DFT results

Calculations on a neutral In-on-Te antisite defect (InTe) (next to 3 In) in trigonal In3GaTe2Se2 (space group P3m1) (supercell of 32 atoms) with PBE+D3(BJ) yield an average displacement of first-nearest-neighbor atoms away from the defect site of -0.305 Å and a largest displacement magnitude among host-lattice atoms of 0.324 Å.
With PBE+D3(BJ), we obtain for a free-standing 2D crystal of hexagonal tungsten disulfide (space group P6_3/mmc) (2-layer-thick film) a calculated lowest direct band-gap energy E_dir of 1.887 eV. Experiment gives bulk WS2 (P63/mmc) a smallest direct gap of 2.0 eV (300 K, A exciton transition energy, exciton binding not added).
With PBEsol, we obtain for the monoclinic VReSi4 (1 0 0) surface (space group C2/m) (d_slab = 15.4 Å) a DOS within ~0.2 eV of E_F of 0.453 states/eV per atom.
With revPBE, we obtain for the cubic TiPtSi (1 1 0) surface (space group F-43m) (d_slab = 10.4 Å) an electron affinity χ of 3.90 eV.
With PET-OMAD-S (machine-learned potential), we obtain for orthorhombic WGeSi (space group Cmmm) an E_form of -0.21 eV/atom.
Calculations on substitutional Cl on the O site (ClO) (next to 1 Ti) in tetragonal lead titanate (space group P4mm) (x_Cl = 8.33%) with PBEsol (remark: doubtful: the moment doesn't fit the electron count, so bands are partly filled on this k-mesh) yield a net spin magnetization integrated over the cell of 0.875 μ_B and a highest spin moment of any atom of 0.403 μ_B.
With HSE06@PBE, we obtain for a free-standing 2D crystal of trigonal ordered InSe0.5S0.5 (space group P-3m1) (1 layer thick) a calculated band gap of 2.43 eV.
Calculations on substitutional Pb on the Hf site (PbHf) in orthorhombic ordered Hf0.5Zr0.5N (space group Pmma) (x_Pb = 25%) with LAK yield a DOS within ~0.4 eV of E_F of 0.283 states/eV per atom.
With PET-OMat-S (machine-learned potential), we obtain for YSc2N3 (space group P-3m1) a mean atomic volume of 12.6 Å^3/atom.
Calculations on the orthorhombic In2Ga (0 1 0) surface (space group Fmmm) (d_slab = 4.8 Å) with PBEsol yield a surface energy γ of 0.53 J m-2.
With PBEsol, we obtain for cubic cesium hexafluoroaluminate a mean atomic volume of 19.6 Å^3/atom. Experimentally, Cs3AlF6 (Fm-3m) has a volume of 20.26 Å³/atom (diffraction).
Calculations on KNa4Ba (space group P-6m2) with PBEsol yield a mean atomic volume of 44.9 Å^3/atom.
With r2SCAN, we obtain for a neutral K vacancy (VK) (site 1 of 2) in rhombohedral K2O6BrCl (space group R3m) (supercell of 70 atoms) (remark: doubtful: the moment doesn't fit the electron count, so bands are partly filled on this k-mesh) a net spin magnetization integrated over the cell of 0.748 μ_B and a highest spin moment of any atom of 0.018 μ_B.
With MACE-MPA-0 (machine-learned potential), we obtain for a neutral O vacancy (4-fold site) in Na2SiO3 (space group Cm) (36-atom cell, from the pure elements) a defect formation enthalpy ΔH_f of 6.27 eV.
With PBE, we obtain for the NaCl-type yttrium bismuthide (0 0 1) surface (d_slab = 15.8 Å) an average nearest-neighbour interatomic distance of 3.121 Å, a distance between the top and bottom atomic planes of the slab of 12.96 Å and a shortest interatomic distance of 3.054 Å.
Calculations on substitutional Sb on the In site (SbIn) in cubic LaIn3 (space group Pm-3m) (x_Sb = 4.17%) with LDA yield a DOS within ~0.4 eV of E_F of 0.414 states/eV per atom.
Calculations on substitutional Sb on the Ta site (SbTa) in orthorhombic TaIrO4 (space group Pmn2_1) (x_Sb = 25%) with r2SCAN yield a DOS within ~0.4 eV of E_F of 0.262 states/eV per atom.
Calculations on orthorhombic W2Re (space group Fmmm) with LDA yield a mean atomic volume of 15.1 Å^3/atom.
With PBE, we obtain for orthorhombic AlB2P3 (space group Cmc2_1) (remark: doubtful) an average high-frequency dielectric constant of 9.902.
With PBE, we obtain for the monoclinic Sn2Ge2C (0 1 0) surface (space group Cm) (d_slab = 3.9 Å) a calculated band gap of 0.57 eV.
Calculations on a neutral C vacancy (VC) (site 2 of 3) in rhombohedral Si7C3Ge4 (space group R3m) (supercell of 42 atoms) with r2SCAN (remark: doubtful) yield a DOS within ~0.4 eV of E_F of 0.239 states/eV per atom.
Calculations on monoclinic AuCo2NiSn4 (space group P2/m) with PET-OMat-S (machine-learned potential) yield an incompressibility of 104 GPa.
Calculations on the cesium tin(IV) iodide double perovskite (1 1 1) surface (d_slab = 7.0 Å) with r2SCAN yield an ionization energy of 6.06 eV. In the lab, Cs2SnI6 (Fm-3m) shows an ionisation energy of 5.92 eV (approximate value, X-ray photoelectron spectroscopy).
Calculations on a neutral Bi vacancy (VBi) in α-NaFeO2-type potassium bismuth sulfide (supercell of 28 atoms) with r2SCAN yield a net spin magnetization integrated over the cell of 3 μ_B and a highest spin moment of any atom of 0.159 μ_B.